Computed values

Compound; Space group; Functional; Volume [Å³ per atom]; lab value
CdNb₂O₆; Pbcn; r2SCAN; 12.5; -
Ag₂BeGeSe₄; I4̄; r2SCAN+rVV10; 22.6; -
β-SnS; -; rev-vdW-DF2; 24.2; SnS (Pnma): volume 24.31 Å³/atom (diffraction)
HgCdTeSe; I2₁2₁2₁; r2SCAN+rVV10; 31.6; -